First-principles data

Y2RuNi (Fm-3m) / r2SCAN+rVV10 / atomic volume 19.1 Å³ per atom
monoclinic Ag4Al3 (Cm) / MACE-MPA-0 (machine-learned potential) / atomic volume 16.9 Å³ per atom
monoclinic BaSiS3 (C2/m) / GGA-PBEsol / atomic volume 24.2 Å³ per atom
orthorhombic HfTi3Ni2Si4 (Amm2) / r²SCAN / atomic volume 14.2 Å³ per atom
hexagonal Ti4SnC2Se (P-6m2) / r2SCAN+rVV10 / atomic volume 14.1 Å³ per atom
monoclinic Ag2GeS3 (Cc) / GGA-PBEsol / atomic volume 21.5 Å³ per atom [experiment: Ag2GeS3 (Cmc21): volume 22.06 Å³/atom (diffraction)]
gamma-Si3N4 (Fd-3m) / GGA-PBEsol / atomic volume 8.3 Å³ per atom [experiment: Si3N4 (P63/m): volume 10.42 Å³/atom (diffraction)]
cubic CuSn2 (Fm-3m) / r²SCAN / atomic volume 22.1 Å³ per atom
In3GaBNP4 (Cm) / GGA-PBEsol / atomic volume 18.9 Å³ per atom
rutile TiO2 (P42/mnm) / rigid-ion Morse (force field) / atomic volume 10.5 Å³ per atom [experiment: volume 10.41 Å³/atom (diffraction)]
tetragonal HfAg5 (P4/mmm) / HISS / atomic volume 18.4 Å³ per atom
orthorhombic LaAlO3 (Imma) / GGA-PBEsol / atomic volume 10.8 Å³ per atom [experiment: LaAlO3 (Pm-3m): volume 11.08 Å³/atom (diffraction)]
monoclinic Ag4Hg2SiGeS6Te2 (Pm) / HSE / atomic volume 24.9 Å³ per atom
monoclinic PbTiO3 (P21/m) / r2SCAN+D3(BJ) / atomic volume 13.6 Å³ per atom [experiment: PbTiO3 (P4mm): volume 12.62 Å³/atom (298 K, diffraction)]
tetragonal AuHf (P4/nmm) / r²SCAN / atomic volume 19.2 Å³ per atom
tetragonal La2CdZnSb2O2 (P-4m2) / MACE-MPA-0 (machine-learned potential) / atomic volume 22.4 Å³ per atom
orthorhombic Pb4S3Se (Pmmn) / GGA-PBEsol / atomic volume 26.3 Å³ per atom
monoclinic Zr3Ru2Si4 (C2/m) / r²SCAN / atomic volume 16.4 Å³ per atom
orthorhombic CuSbSe (Pnma) / r2SCAN+D3(BJ) / atomic volume 24.3 Å³ per atom
Ba2ZrTaO6 (Fm-3m) / DFT-LDA / atomic volume 13.7 Å³ per atom
orthorhombic Hg3ZnSeTe3 (Pmm2) / PET-MAD-S 1.6 (machine-learned potential) / atomic volume 32.2 Å³ per atom
RuCo2Al (Fm-3m) / GGA-PBEsol / atomic volume 12.0 Å³ per atom
KInS (Cmcm) / PET-OMAD-S (machine-learned potential) / atomic volume 29.0 Å³ per atom
orthorhombic CoNi3Cu4 (Fmm2) / GGA-PBEsol / atomic volume 10.9 Å³ per atom